Calculated properties

| compound | symmetry | case | experiment | theory | result |
|---|---|---|---|---|---|
| ordered In0.75Al0.25N | P3m1 | - | - | GGA-PBEsol | c33 275.2 GPa; c44 52.58 GPa |
| ordered Mg0.5Zn0.5O | P-4m2 | - | - | GGA-PBEsol | c33 148.3 GPa; c44 70.48 GPa; isotropic Poisson ratio (VRH) 0.356; polycrystalline P-wave velocity 6.661 km s⁻¹; polycrystalline transverse sound velocity 3.152 km s⁻¹; elastic Debye temperature θD 463.2 K |
| hexagonal boron nitride | - | - | C33 = 27.6 GPa (hexagonal layered, Brillouin scattering), C44 = 7.7 GPa (hexagonal layered, inelastic x-ray scattering), Poisson's ratio = 0.3 (hexagonal (h-BN)) | rev-vdW-DF2 | c33 34.56 GPa; c44 3.62 GPa; isotropic Poisson ratio (VRH) 0.224 |
| W2MoNbS8 | P-6m2 | - | - | GFN1-xTB (tight binding) | c33 88.24 GPa; c44 7.11 GPa |
| B4 zinc(II) oxide | - | - | C33 = 209.5 GPa (wurtzite, 298 K), C44 = 42.5 GPa (at room temperature, on a single crystal), Poisson's ratio = 0.358 (single crystal), longitudinal speed of sound = 6350 m/s, transverse speed of sound = 2945 m/s (wurtzite), Debye temperature = 416 K (wurtzite, calorimetric, low-temperature limit) | DFT-LDA | c33 233.9 GPa; c44 35.62 GPa; isotropic Poisson ratio (VRH) 0.382; polycrystalline P-wave velocity 6.012 km s⁻¹; polycrystalline transverse sound velocity 2.627 km s⁻¹; elastic Debye temperature θD 391.1 K |
| BaMg2Bi2 | P-3m1 | - | - | GGA-PBEsol | c33 59.54 GPa; c44 25.66 GPa; isotropic Poisson ratio (VRH) 0.238; polycrystalline P-wave velocity 3.294 km s⁻¹; polycrystalline transverse sound velocity 1.932 km s⁻¹; elastic Debye temperature θD 198.2 K |
| SnSSe | P3m1 | on the lattice of GeSSe | - | rev-vdW-DF2 | c33 76.83 GPa; c44 15.06 GPa |
| sulphur | P3121 | - | S (amorphous, glassy): Poisson's ratio = 0.379 (273 K) | GGA-PBE | c33 92.66 GPa; c44 0.80 GPa; isotropic Poisson ratio (VRH) 0.251 |